At the r2SCAN level, LaSO (Cmce) (-1.5% equibiaxial strain in (001)) shows a unit-cell parameter a of 13.06 Å, a lattice parameter b of 5.855 Å, a unit-cell edge length c of 6.005 Å, a theoretical density of 5.411 g/cm3, a mean nearest-neighbour distance of 2.281 Å and a shortest La nearest-neighbour distance of 2.379 Å. In the lab, LaSO (Cmce) shows a = 13.215, b = 5.943, c = 5.938 Å (diffraction, on the paper's own axes).
According to r2SCAN, CdZn$_{3}$Te$_{4}$ (P$\bar{4}$3m) has a mean atomic volume of 30.1 Å^3/atom.
At the PBEsol level, Sc2TaNbO8 (P2) (-1.2% uniaxial strain along [100]) shows an effective mass of electrons of 1.94 m_e.
According to PET-OMat-S+D3(BJ) (machine-learned potential), AuAlSe$_{2}$ (Pmn2$_{1}$) (uniaxial strain ε = -2.4% along [100]) has a strain energy of 3.117 meV per atom and a uniaxial stress σ (positive in tension) of -1.800 GPa.
According to rev-vdW-DF2, GeMoCSn (R3m) has a theoretical density of 6.868 g/cm3, a mean nearest-neighbour distance of 2.238 Å, a unit-cell parameter a of 3.127 Å, a unit-cell edge length c of 25.64 Å and an average of the 3 shortest interatomic distances from the Mo site of 2.026 Å.
According to AM05, CoNiP$_{2}$ (P4/mmm) has an electronic density of states near the Fermi level (within about 0.2 eV) of 0.640 states/eV per atom and a ⟨v$_{F}$⟩ of 3.906 10⁵ m/s.
According to PBE, rhombohedral AuCrS2 (R-3m) (remark: not the ground state; doubtful) has an electronic density of states near the Fermi level (within about 0.2 eV) of 0.159 states/eV per atom and a spin polarization ratio near the Fermi energy of 94.78 %.
According to PET-OMat-S (machine-learned potential), Ba2CeCrS6 (P4/mmm) has an elastic stiffness c44 of 14.47 GPa.
At the PBEsol level, InGaAl2P4 (R3m) (-3% biaxial strain in the (0001) plane) shows a calculated E$_{g}$^dir of 1.402 eV.
According to PBE, Cs$_{2}$Sn$_{2}$Cl$_{3}$Br$_{3}$ (P4mm) has an effective mass of electrons of 0.42 m_e.
At the LDA level, MnTe (P63/mmc) (+2% uniaxial strain along [11-20], other dimensions held) (remark: not the ground state) shows a calculated band gap of 0.00 eV. Experimentally, MnTe (P63/mmc) has a band gap of 1.3 eV (roughly, an indirect gap, at liquid-helium temperature, on a bulk sample).
At the RPBE level, PtPdNi$_{2}$Si$_{4}$ (Pm) shows an electronic density of states near the Fermi level (within about 0.2 eV) of 0.288 states/eV per atom.
At the PBE+D3(BJ) level, HfSnCl$_{8}$ (P2) (uniaxial strain ε = -1.5% along [100]) shows a unit-cell parameter a of 6.093 Å, a lattice parameter b of 7.401 Å, a unit-cell edge length c of 6.296 Å, a theoretical density of 3.562 g/cm3, a mean nearest-neighbour distance of 2.389 Å and a shortest Hf nearest-neighbour distance of 2.317 Å.
At the optB88-vdW level, a sheet of HfTiTe4 (remark: doubtful) shows a WF of 4.96 eV.
At the PET-MAD-S 1.6+D3(BJ) (machine-learned potential) level, In$_{3}$Ga$_{2}$AlP$_{6}$ (Cm) (+2% [100] uniaxial strain, lateral dimensions fixed) shows a strain energy of 3.969 meV per atom and a uniaxial stress σ (positive in tension) of 2.774 GPa.
At the MACE-MPA-0+D3(BJ) (machine-learned potential) level, β-indium monoselenide (+0.8% equibiaxial strain in (0001)) shows a strain energy of 1.024 meV per atom and a direction-averaged in-plane stress σ$_{ip}$ (positive for tension) of 0.661 GPa.
According to PBE, Tl2ZnI4 (P21) has an avg. 1NN shell distance (I site) of 2.648 Å.
At the r2SCAN level, Li$_{6}$O$_{2}$ClBr (P4/mmm) (-1% equibiaxial strain in (001)) shows a unit-cell parameter a of 3.863 Å, a unit-cell edge length c of 7.863 Å, a theoretical density of 2.675 g/cm3, a mean nearest-neighbour distance of 2.096 Å, a shortest Li nearest-neighbour distance of 1.925 Å and a longest Li bond length in the first coordination shell of 2.006 Å.
At the SCAN level, Hf$_{3}$W$_{3}$Zr$_{2}$C$_{4}$ (P3m1) shows an electronic density of states near the Fermi level (within about 0.4 eV) of 0.607 states/eV per atom.
According to vdW-DF-C09, MoAl5 (P6322) has an electronic density of states near the Fermi level (within about 0.4 eV) of 0.198 states/eV per atom.
According to PBE, AlNbRu$_{2}$ (P4/mmm) has a theoretical density of 9.041 g/cm3, a mean nearest-neighbour distance of 2.669 Å, a unit-cell parameter a of 3.114 Å, a unit-cell edge length c of 6.099 Å and an average of the 8 shortest interatomic distances from the Al site of 2.659 Å.
According to PBE, β-lithium gallate has a directionally averaged hole effective mass (harmonic mean) of 1.157 m_e.
At the PET-OMAD-S (machine-learned potential) level, InGa$_{3}$Al$_{2}$P$_{6}$ (Cm) shows a frequency of the lowest Γ-point optical mode (negative values denote imaginary frequencies) of 52.23 cm-1.
At the PBE level, ferberite (FeWO4) (P2/c) (+0.8% uniaxial strain along [001]) shows a unit-cell parameter a of 4.713 Å, a lattice parameter b of 5.729 Å, a unit-cell edge length c of 5.030 Å, a theoretical density of 7.427 g/cm3, a mean nearest-neighbour distance of 1.909 Å and a shortest O nearest-neighbour distance of 1.828 Å. Experiment gives FeWO4 (P2/c) a = 4.725, b = 5.696, c = 4.95 Å (neutron powder diffraction, on the paper's own axes). Experiment gives unstrained FeWO4 (ferberite, P2/c) a density of 7.517 g/cm³ (298 K).
According to PBE+U, Rb$_{3}$MgCo$_{2}$F$_{9}$ (P4/mmm) has a maximum site-projected spin moment of 2.800 μ_B.
According to PBE, Zn$_{2}$SSe (R3m) has an E$_{form}$ of -0.76 eV atom⁻¹.
At the PBE level, fluorite-type nickel disilicide shows a compression modulus of 141 GPa.
At the PW91 level, W$_{3}$Ru$_{3}$AlSi$_{2}$ (P$\bar{6}$2m) (under an applied pressure of 8 GPa) shows an electronic DOS g(E$_{F}$) of 0.791 states/eV per atom.
At the PBE level, Ga$_{3}$Al$_{3}$N$_{5}$P (P3m1) (uniaxial strain ε = -0.5% along [1$\bar{1}$00]) shows a calculated band gap of 0.00 eV.
According to r2SCAN, IrPtGe2 (Pmn21) (at 6 GPa) has a unit-cell parameter a of 3.638 Å, a lattice parameter b of 5.515 Å, a unit-cell edge length c of 6.159 Å, a theoretical density of 14.31 g/cm3, a mean nearest-neighbour distance of 2.457 Å and a shortest Ir nearest-neighbour distance of 2.468 Å.
According to r2SCAN, HfVC (P3m1) (using the TaVC cell parameters) has an electronic density of states near the Fermi level (within about 0.2 eV) of 0.920 states/eV per atom and a ⟨v$_{F}$⟩ of 2.741 10⁵ m/s.
At the SevenNet-0+D3(BJ) (machine-learned potential) level, LuIn$_{3}$O$_{6}$ (R3) shows an elastic stiffness c44 of 57.58 GPa, a ν$_{VRH}$ of 0.339, a longitudinal sound velocity v$_{l}$ (polycrystalline) of 5.450 km s⁻¹, a polycrystalline transverse sound velocity of 2.691 km s⁻¹ and a θ$_{D}$^el of 380.8 K.